Calculated properties

At the PBEsol level, ScCu2AlO4 (space group P-3m1) shows a computed lowest direct bandgap of 2.129 eV.

According to HSE06@PBE, BiSeBr (space group Pnma) (+1.6% uniaxial strain along [100]) has a computed lowest direct bandgap of 2.301 eV. When BiSeBr (Pnma) is measured, the smallest direct gap is 1.54 eV (film, room-temperature photoluminescence peak).

According to PW91, Ga3AlAs4 (space group Cm) (-1.5% biaxial strain in the (010) plane) has a computed lowest direct bandgap of 0.716 eV. As measured, Ga0.75Al0.25As (alloy, F-43m) has a band gap of 1.81 eV (film, 300 K, direct, reflectivity).

At the HSE06@PBE level, NaOH (space group Pbcm) (+0.75% biaxial strain in the (010) plane) shows a computed lowest direct bandgap of 5.165 eV.

At the GW (G0W0@PBE) level, wurtzite GaN (space group P63mc) (at 10 GPa) shows a computed lowest direct bandgap of 3.274 eV. In experiments on GaN (wurtzite, P63mc) at ambient pressure, the band gap is 3.4 eV (at Γ).

According to PBE, MgZnSSe (space group P3m1) has a computed lowest direct bandgap of 1.917 eV.

At the LAK level, CsRbPb2I6 (space group P4/mmm) (at 1.5 GPa) shows a computed lowest direct bandgap of 1.515 eV.

At the PBE level, ordered Ge0.25Si0.75O2 (space group Cmmm) (+2.25% shear strain between [010] and [001]) shows a computed lowest direct bandgap of 3.903 eV.

At the PBEsol level, fergusonite LaNbO4 (space group C2/c) (+1.5% biaxial strain in the (001) plane) shows a computed lowest direct bandgap of 3.873 eV. Measurements on LaNbO4 (C2/c) find an optical gap of 4.35 eV (from a fit that allows for excitons, at an unstated temperature, by diffuse reflectance, on a powder).

At the GW (G0W0@PBE) level, Sr2HfSnO6 (space group Fm-3m) (at 6 GPa) shows a computed lowest direct bandgap of 5.750 eV.

At the HSEsol level, a sheet of ScSbSe2Te shows a computed lowest direct bandgap of 1.020 eV.

According to SCAN, ordered Na0.5Li0.5S (space group P6_3/mmc) (+1.6% uniaxial strain along [1-100]) has a computed lowest direct bandgap of 1.304 eV.

According to PBE0, pre-perovskite PbTiO3 (-2.25% biaxial strain in the (110) plane, other dimensions held) has a computed lowest direct bandgap of 4.453 eV.

According to r2SCAN+D4, CuGaSiO4 (space group Cc) (-1% biaxial strain in the (001) plane) has a computed lowest direct bandgap of 1.228 eV.

According to GW (G0W0@PBE), FePI (space group Pmn2_1) has a computed lowest direct bandgap of 0.832 eV.

According to HSE03, ordered Ga0.5Al0.5Sb (space group P-4m2) has a computed lowest direct bandgap of 1.182 eV.

At the HSEsol level, a sheet of TiPt2Se3S3 (remark: doubtful: the step to a band edge, which was taken from another method's bands, may not hold here) shows a computed lowest direct bandgap of 0.625 eV.

At the PBEsol level, GaPN2O (space group Cm) (-1.5% biaxial strain in the (001) plane) shows a computed lowest direct bandgap of 4.252 eV.

At the PBEsol level, Mg3P2 (space group Pn-3m) (-0.75% biaxial strain in the (111) plane) shows a computed lowest direct bandgap of 1.067 eV. In the lab, unstrained Mg3P2 (Ia-3) shows a band gap of 1.6 eV (approximate value).

At the HSE06@PBE level, ordered Sn0.75Si0.25O2 (space group R-3) (+1% biaxial strain in the (0001) plane) shows a computed lowest direct bandgap of 2.870 eV.

According to HSE06@PBE, Pb2MgMoO6 (space group I4/m) (-3% biaxial strain in the (001) plane) has a computed lowest direct bandgap of 3.542 eV.

At the r2SCAN level, GeCSi10 (space group Cm) (+3.38% shear strain between [010] and [001]) (remark: doubtful: the gap is so narrow that the bands may be crossed or inverted) shows a computed lowest direct bandgap of 0.116 eV.

At the PBEsol+D3(BJ) level, LiInO2 (space group I4_1/amd) (+3% biaxial strain in the (001) plane) shows a computed lowest direct bandgap of 2.221 eV.

At the B3LYP level, gamma-Li3VO4 (-1.5% uniaxial strain along [001]) shows a computed lowest direct bandgap of 5.790 eV. In experiments on unstrained Li3VO4 (Pmn21), the optical gap is 3.87 eV (single crystal, UV-visible transmission edge).

According to PBE, Ca8ZnCdO10 (space group R-3m) has a computed lowest direct bandgap of 2.569 eV.

At the r2SCAN+D3(BJ) level, CuAu-ordered Ga0.5Al0.5N (space group P-4m2) (+3% shear strain between [110] and [001]) shows a computed lowest direct bandgap of 3.416 eV.

At the PBE0@PBE level, a sheet of ordered W0.5Mo0.5Se2 shows a computed lowest direct bandgap of 2.651 eV.

At the HSE06@PBE level, Pb3SSe2 (space group I4/mmm) shows a computed lowest direct bandgap of 0.538 eV.

At the mBJ level, ordered Hf0.25Zr0.75O2 (space group Amm2) shows a computed lowest direct bandgap of 5.240 eV.

According to LDA, In3GaSe2S2 (space group P3m1) has a computed lowest direct bandgap of 0.419 eV.

According to HSE06, cubic perovskite CsCdF3 (space group Pm-3m) has a computed lowest direct bandgap of 6.643 eV.

At the HSE06@PBE level, LiGaGe-type LiZnSb shows a computed lowest direct bandgap of 1.005 eV.